According to r2SCAN+rVV10, a chalcopyrite cadmium tin diarsenide(110) slab has a VBM depth below vacuum of 5.18 eV.
At the r²SCAN level, a F1 K1 O2 Ta1(10-12) slab [P3121, #152] shows an electron work function of 2.69 eV.
At the r²SCAN level, MgBe2P2 [P-3m1] shows a ρ of 2.43 g/cm^3, an energy relative to competing phases of -81 meV atom⁻¹ and a cohesive energy per atom of 3.80 eV atom⁻¹.
At the r²SCAN level, a C3 Mo1 Ta2(10-10) slab [P63/mmc, #194] shows an electron work function of 3.81 eV.
According to r²SCAN, WC-type niobium(III) nitride [P-6m2, #187] has a luminous transmittance in daylight (10 nm film) of 28 %, a plasmonic quality factor −ε_1/ε_2 at 633 nm of 0.00, a reflectance R at λ = 633 nm of 43 % and a reflectance difference between polarizations at 633 nm of 8 points.
As measured, ZnGeN2 (Pna21) has a volume of 11.40 Å³/atom (diffraction). At the r²SCAN level, zinc germanium dinitride [Pca21, #29] shows a V/N of 11.4 Å³ per atom.
According to r2SCAN+rVV10, the (10-11) surface of BaAu2 [P6/mmm] has a surface formation energy of 0.69 J/m².
According to r2SCAN+rVV10, Li7MgCu4Ge3Si [P-43m] has a smallest principal plasma frequency ħω_p of 6.06 eV, a second-largest principal plasma energy ħω_p as a fraction of the largest of 1, a solar-weighted absorptance of a planar surface of 35 %, a luminous transmittance in daylight (10 nm film) of 88 %, a plasmonic quality factor −ε_1/ε_2 at 633 nm of 1.64 and a reflectance R at λ = 633 nm of 60 %.
According to Meep, on r2SCAN with the gap of HSE06, Cu1 Fe1 Li1 S4 Sn1 [I-4, #82] (gap: HSE06) has a mask's best-focus shift between two pitches of 12.5 nm and a photomask dense-line image contrast of 100 %.
At the a learned potential, harmonic, on a structure that the potential relaxed and DFT didn't level, trifluoramine [P-3, #147] shows a frequency of the softest zone-centre optic mode with a machine-learning interatomic potential (negative when imaginary) of 27 cm⁻¹, a ML-potential frequency of the top Gamma-point phonon excluding the LO shift of 1053 cm⁻¹, a minimum phonon frequency over cell-doubling q-points with a machine-learned interatomic potential (negative values denote imaginary frequencies) of -37 cm⁻¹, a largest imaginary phonon frequency from a machine-learning potential (given as negative, 0 if none) of -37 cm⁻¹ and an upper limit of the phonon spectrum predicted by an ML potential of 1060 cm⁻¹.
According to Boltzmann equation in the hybrid HSE06, Cu1 Lu1 O2 [R-3m, #166] (temperature: 300) has an average lattice thermal conductivity at room temperature (HSE06) of 27.4 W m-1 K-1, a κ_L along the lowest-κ direction at room temperature (HSE06, BTE) of 23.66 W m-1 K-1, a max-to-min anisotropy ratio of the phonon thermal conductivity at room temperature from HSE06 BTE calculations of 1.48, an average phonon broadening relative to mode frequency at room temperature from the BTE with the HSE06 hybrid functional of 1.34 % and a proportion of lattice thermal conductivity due to interband phonon tunnelling at room temperature (Boltzmann transport, HSE06) of 0.34 %.
At the r2SCAN with spin-orbit coupling, by independent particles and with the shift to HSE06's gap, where absorption reaches 1 per μm level, Al1 Ga2 Li1 Mg6 Te9 [Cm, #8] (gap: HSE06, wavelength: 589, thickness: 500) shows a photon energy at which the absorption coefficient reaches 1 μm⁻¹ with spin-orbit coupling of 1.17 eV.